Formula	Symmetry	observed	Method	Remark	Volume per atom [Å^3/atom]
alpha-ditantalum carbide	P-3m1, #164	volume = 13.77 Å³/atom (293 K, diffraction)	MACE-MPA-0 (machine-learned potential)	-	13.8
MgZnSiGeO6	Cm	-	r²SCAN	-	8.7
RuNbO4	P-421m, #113	-	SG4	-	10.9
Mg3LuSc2N3O3	C2/m	-	PBEsol	-	10.9
NbMo4	I4/m, #87	-	r2SCAN+rVV10	-	15.9
Sr2Pb4TeSe5	C2, #5	-	PET-OMat-S (machine-learned potential)	-	31.5
KCO	I4/mmm	-	SevenNet-0 (machine-learned potential)	-	19.1
Li2La4AgAuO4Se4	I-42m	-	r²SCAN	-	19.4
TaVFe	Imma, #74	-	PBEsol	-	13.4
Sc2Ni6B	Fm-3m	-	PBEsol	-	11.6
La3In2Ge	P-3m1	-	PET-MAD-S 1.6 (machine-learned potential)	-	28.8
MgLaCuAsP	Cm, #8	-	PBEsol	-	20.9
NaAg2AsO4	I-42m	-	HSE06	-	15.4
Ta2Mo3S5Se5	Cm, #8	-	rVV10	-	20.4
Ti2Mo3	R-3m, #166	-	EAM (force field)	-	16.3
Ir4Ru	I4/m, #87	-	PBEsol	-	13.9
Ag3Cu7	P4/mmm, #123	-	EAM (force field)	doubtful: it relaxed to a cell whose proportions differ from the given one's by over 8%	13.4
InAlSb2	R3m	-	PBEsol	-	31.9
Pb3SnS4	C2/m	-	PBEsol	-	25.1
1T-niobium(IV) sulfide	-	-	rVV10	-	19.9
Ru2P3N	Pm, #6	-	OFR2	-	13.0
Li2CaAg2P2	R-3m, #166	-	r²SCAN	-	17.5
AuInSTe	Cm, #8	-	r²SCAN	-	29.5
wurtzite-stannite Cu2HgGeS4	Pmn21	Cu2HgGeS4 (I-42m): volume = 19.84 Å³/atom (diffraction)	PET-OMAD-S+D3(BJ) (machine-learned potential)	-	18.8
FeTaTe3	P21/m, #11	FeTaTe3 (P21): volume = 25.28 Å³/atom (diffraction)	rev-vdW-DF2	-	25.1
ordered In0.4Al0.6P	R3m, #160	-	PBEsol	-	22.4
ordered Sn0.125Ge0.125Si0.75	P-42m, #111	-	PET-OMAD-S (machine-learned potential)	-	21.9
Hf3ZrCo4Ni4Zn4	P-43m, #215	-	PBEsol	-	13.3
TiCo3Al2	Cmmm, #65	-	r²SCAN	-	12.0
Sn2PtSe6	P-31m, #162	-	rVV10	-	25.7
HfTa2Se6	C2/m, #12	-	rVV10	-	23.6
Ca2W2N5	C2/m, #12	-	r2SCAN+D3(BJ)	-	14.4